First-principles data

crystal & space group & system & experimental value & functional & calculated band gap [eV] \\
\hline
Zr6ScMgSi8 & C2, #5 & - & - & WC & 0.0 \\
Ta3CN2 & Cm, #8 & (010) slab, film thickness 7.4 Å & - & DFT-r2SCAN & 0.0 \\
B20 osmium monosilicide & - & - & band gap = 0.34 eV (cubic FeSi type, 300 K) & PW91 & 0.5 \\
Ca2SrF6 & I4/mmm, #139 & - & - & HSE06@PBE & 9.3 \\
SnPb2Se3 & P-3m1, #164 & - & SnPb2Se3 (alloy, Fm-3m): band gap = 0.1 eV (film, doped, 2 K, infrared Landau-level magneto-spectroscopy) & DFT-HSE06 & 0.5 \\
Janus SnSSe & P3m1, #156 & two-dimensional crystal, layer count 2 & SnSSe (alloy, P-3m1): band gap = 1.59 eV (nanostructure, diffuse reflectance) & DFT (LDA) & 0.7 \\
SnGeSi8C10 & P1, #1 & - & - & WC & 1.3 \\
SnPd & Pnma, #62 & (001) slab, film thickness 6.3 Å & bulk SnPd (B31, Pnma): band gap = 0 eV (a metal, no gap) & DFT-PBEsol & 0.0 \\
zirconium(IV) sulfide & Pca2_1, #29 & - & ZrS2 (phase not stated): band gap = 1.7 eV (bulk) & DFT-r2SCAN & 1.3 \\
GaAl2P2As & P3m1, #156 & (11-20) slab, film thickness 7.9 Å & - & HSE06+D3(BJ) & 1.9 \\
NiPdCo & - & film with its surfaces parallel to the (11-20) planes, ≈8-Å-thick layer & - & DFT (LDA) & 0.0 \\
ZnHgSSe & P3m1, #156 & (11-20) slab, film thickness 6.1 Å & - & DFT-HSE06 & 2.5 \\